Q: What does LDA give for tetragonal Hf₂TiSiO₈ (I4̄m2)?
A: The theoretical band-gap energy is 3.86 eV.

Task: estimate the r2SCAN result for ZrAuAl (F-43m).
Answer: theoretical band-gap energy 0.74 eV

Task: estimate the MS0 result for Mg2HgZn3Te6 (P3m1).
Answer: theoretical band-gap energy 0.73 eV

Q: What does PBEsol give for monoclinic RbTlHgS₂ (P2/c)?
A: The theoretical band-gap energy is 1.37 eV.

Task: estimate the LDA result for orthorhombic Ge₂As₂O (Cmc2₁).
Answer: theoretical band-gap energy 0.45 eV

Q: What does BEEF-vdW give for SC16 GaAs (Pa3̄) ((111) biaxial strain, ε = +2.25%)?
A: The theoretical band-gap energy is 0.00 eV.
Measurements on unstrained GaAs (F-43m) find a band gap of 1.42 eV (300 K).

Task: estimate the HSE06 result for rhombohedral Cs₃K₂AgSb₂ (R3̄m) ((0001) biaxial strain, ε = -1.5%).
Answer: theoretical band-gap energy 1.65 eV

Task: estimate the r2SCAN result for K3TaTe4 (I-43m).
Answer: theoretical band-gap energy 1.51 eV

Task: estimate the r2SCAN+D3(BJ) result for LuSc3C2F4 (Cm).
Answer: theoretical band-gap energy 1.19 eV

Q: What does r2SCAN give for AgTl2TaO4 (Cm)?
A: The theoretical band-gap energy is 2.60 eV.

Task: estimate the LDA result for CdZrCu4 (F-43m).
Answer: theoretical band-gap energy 0.00 eV

Q: What does r2SCAN give for Ti4ZrCu (P4/mmm)?
A: The theoretical band-gap energy is 0.00 eV.

Task: estimate the TASK result for m-HfO₂ (-2.4% strain applied along the [100] axis).
Answer: theoretical band-gap energy 5.52 eV
In experiments on unstrained HfO2 (monoclinic, P21/c), the band gap is 5.8 eV.

Task: estimate the N12 result for monoclinic PtMnTe₄ (P2/m) (remark: not the ground state).
Answer: theoretical band-gap energy 0.00 eV

Q: What does LDA give for Sc4Au3In (R-3m) (+2% biaxial strain in the (10-10) plane)?
A: The theoretical band-gap energy is 0.00 eV.

Task: estimate the LDA result for beta-HgS (strained +1.2% in shear between [110] and [001]).
Answer: theoretical band-gap energy 0.00 eV
Experiment gives HgS (F-43m) an optical gap of 0.54 eV (film, absorption edge from transmission and reflection).

Task: estimate the HSE06 result for tetragonal SrAcAlO₄ (I4mm).
Answer: theoretical band-gap energy 4.68 eV

Q: What does HSE06 give for tetragonal FeTaO₄ (I4̄m2) ((001) biaxial strain, ε = -3.6%)?
A: The theoretical band-gap energy is 3.37 eV.

Q: What does HSE06 give for CeSnO4 (P4/mmm) (-4.5% biaxial strain in the (001) plane)?
A: The theoretical band-gap energy is 2.34 eV.

Q: What does HSEsol give for tellurantimony (Sb₂Te₃) (strained +3.6% in shear between [112̄0] and [0001])?
A: The theoretical band-gap energy is 0.37 eV.
When unstrained Sb2Te3 (rhombohedral tetradymite-type, R-3m) is measured, the band gap is 0.24 eV (300 K, tunnelling spectroscopy).

Q: What does HSE06 give for orthorhombic ordered Mg₀.₂Cd₀.₄Zn₀.₄S (Imm2) ((001) biaxial strain, ε = -0.5%)?
A: The theoretical band-gap energy is 2.75 eV.

Q: What does HISS give for orthorhombic BeCd₂O₃ (Imm2)?
A: The theoretical band-gap energy is 2.74 eV.

Q: What does r2SCAN give for CsLi2TaS4 (I-42m)?
A: The theoretical band-gap energy is 2.79 eV.

Q: What does DD-RSH-CAM give for orthorhombic Sr₂CdPSb (Cmc2₁) (lattice parameters set to Sr₂CdAsSb values)?
A: The theoretical band-gap energy is 1.01 eV.